Computed values

Task: estimate the PBE result for ordered Mg$_{0.5}$Zn$_{0.5}$O (#160) (+3% equibiaxial strain in (0001)).
Answer: theoretical minimum direct band gap 1.542 eV
Experimentally, Mg0.5Zn0.5O (alloy, P63mc) has a band gap of 4.5 eV (film).

Q: What does LDA give for AgLuNF (#160)?
A: The theoretical minimum direct band gap is 0.764 eV.

Task: estimate the PBE+D3(BJ) result for low cristobalite (silicon dioxide) (under an applied pressure of 12 GPa).
Answer: theoretical minimum direct band gap 5.990 eV
When SiO2 (P42/mnm) at ambient pressure is measured, the optical gap is 8.75 eV (single crystal, 290 K, optical absorption threshold).

Q: What does HSE06@PBE give for trigonal NaK$_3$Se$_2$O$_8$ (+1.5% uniaxial strain parallel to [1-100])?
A: The theoretical minimum direct band gap is 5.955 eV.

Q: What does HSEsol give for HfSn$_2$SiO$_8$ (#35)?
A: The theoretical minimum direct band gap is 3.680 eV.

Task: estimate the rVV10 result for tetragonal yttrium oxychloride (+1.5% equibiaxial strain in (110)).
Answer: theoretical minimum direct band gap 4.929 eV

Q: What does HSE06@PBE give for ordered Sn$_{0.75}$Ge$_{0.25}$O (#8) (-1% uniaxial strain parallel to [001])?
A: The theoretical minimum direct band gap is 2.240 eV.

Q: What does GW (G₀W₀@PBE) give for LiSbTi$_2$S$_6$ (#146)?
A: The theoretical minimum direct band gap is 1.410 eV.

Q: What does GW (G₀W₀@PBEsol) give for Ga$_3$P$_2$As (#156)?
A: The theoretical minimum direct band gap is 1.996 eV.

Q: What does HSE06@PBE give for Mg3ZnO4 (Cmmm)?
A: The theoretical minimum direct band gap is 5.354 eV.

Task: estimate the GLLB-SC result for PbSbAsO$_6$ (#149) (+2% equibiaxial strain in (0001)).
Answer: theoretical minimum direct band gap 3.300 eV

Q: What does HSEsol give for ordered Na$_{0.5}$Li$_{0.5}$Te (#194)?
A: The theoretical minimum direct band gap is 0.777 eV.

Task: estimate the HSE06 result for rutile FeF2 (P42/mnm) (+2% biaxial strain in the (001) plane).
Answer: theoretical minimum direct band gap 3.927 eV and largest on-site spin moment 3.726 Bohr magnetons
Experimentally, unstrained FeF2 (rutile, P42/mnm) has an ordered moment of 3.93 μB (single crystal, for Fe, high-energy nonresonant magnetic x-ray diffraction).

Task: estimate the LDA result for Mo$_2$SSe$_2$Te (#156).
Answer: theoretical minimum direct band gap 0.830 eV

Q: What does GW (G₀W₀@PBE) give for Al4P3As (Amm2) (-1.2% uniaxial strain along [010])?
A: The theoretical minimum direct band gap is 2.158 eV.

Task: estimate the GLLB-SC result for GaBPSb (#156) (+1.6% biaxial (10-10) strain at constant perpendicular cell length).
Answer: theoretical minimum direct band gap 1.181 eV

Task: estimate the LAK result for CoSb3 (Im-3).
Answer: theoretical minimum direct band gap 0.418 eV
In the lab, it shows a band gap of 0.03 eV (skutterudite, ultraviolet photoemission spectroscopy).

Q: What does HSE06@PBE give for a nanosheet of Ge4 S1 Se1 Te2?
A: The theoretical minimum direct band gap is 0.903 eV.

Q: What does PBE0@PBE give for PTaF$_8$ (#65)?
A: The theoretical minimum direct band gap is 4.881 eV.

Task: estimate the HSE06@PBE result for ZrCl$_4$ (zirconium(IV) chloride) (#13) (under an applied pressure of 2 GPa).
Answer: theoretical minimum direct band gap 4.928 eV

Task: estimate the PBE0 result for ScInNP (#156).
Answer: theoretical minimum direct band gap 2.309 eV

Task: estimate the PBE0@PBE result for Mg5S4Te (I4/m).
Answer: theoretical minimum direct band gap 3.762 eV

Q: What does PBE0@PBE give for NbOI$_2$ (niobium oxide diiodide) (#5) (-3% axial strain along [001] at fixed cross-section)?
A: The theoretical minimum direct band gap is 2.437 eV.

Q: What does HSE06@PBE give for zinc-blende potassium chloride?
A: The theoretical minimum direct band gap is 6.032 eV.
In the lab, KCl (Fm-3m) shows a band gap of 8.69 eV.